Computed values

crystal; symmetry; system; functional; remark; result; lab value
ScSnTe; P4/nmm; -; LDA; -; "C33 125.5 GPa; C44 30.72 GPa; Poisson's ratio (Voigt–Reuss–Hill average) 0.253; longitudinal sound velocity v_l (polycrystalline) 4.353 km/s; transverse elastic wave velocity in the polycrystal 2.504 km/s; Debye temperature from elastic constants 288.8 K"; -
Cu2ZnGeTe3S; Cm; +3.6% strain along [010], no Poisson relaxation; sX-LDA; -; theoretical E_g (direct) 0.350 eV; -
TaSnSe2; P-6m2; -; HSE06; -; bulk modulus B 68 GPa; -
Cu3AsS4; I-42m; -; PET-OMAD-S (machine-learned potential); -; volume per atom 18 Å³/atom; Cu3AsS4 (Pmn21): volume 18.46 Å³/atom (diffraction)
GeSi2; P-3m1; (0001)-plane biaxial strain: +1.5%; GFN1-xTB (tight binding); -; "strain energy 5.122 meV/atom; average in-plane stress (σ_xx + σ_yy)/2 (tensile > 0) 2.330 GPa"; -
IrAgCu2; P4/mmm; 5 GPa; HSE06; -; frequency of the lowest Γ-point optical mode (negative values denote imaginary frequencies) 89.19 cm⁻¹; -
BrCl; Cmcm; (100)-plane biaxial strain: -0.5%; PBEsol+D4; doubtful: it relaxed to a cell whose proportions differ from the given one's by over 8%; volume per atom 27 Å³/atom; -
BaAg2Si2; I4/mmm; with the lattice vectors of BaAg2Ge2; optB86b-vdW; -; mean density of states in a window of roughly ±0.2 eV centred on E_F 0.379 states/eV per atom; -
ZnInAl3; Cm; -; BEEF-vdW; -; volume per atom 20 Å³/atom; -
MgAu2O4; I4_1/a; -; r2SCAN; -; "density 9.664 g/cm3; average distance from each atom to its closest neighbor 2.024 Å; a 5.697 Å; unit-cell parameter c 10.21 Å; ⟨d_NN⟩ (Mg site, 8-fold coordination) 2.377 Å"; -
CsCuTe; P63/mmc; -; BEEF-vdW; -; volume per atom 36 Å³/atom; -
ordered Ga0.5Al0.5As0.25Sb0.75; R3m; -; HSE06; -; formation energy per atom -0.3 eV per atom; -
Sn5Ge2Pb3; Imm2; -; BEEF-vdW; -; volume per atom 37 Å³/atom; -
Ni8AgAu; P2/m; -; r2SCAN; -; volume per atom 12 Å³/atom; -
VW; P4/nmm; -; PBEsol; -; "phonon-limited in-plane resistivity ρ_ab at 300 K 7.137 uOhm cm; ρ_ph(300 K) along c 7.010 uOhm cm; total EPC strength λ 0.366; electron mean free path λ (300 K) 9.688 nm"; -
GeSbSe3; R-3; -; sX-LDA; -; theoretical E_g (direct) 0.372 eV; -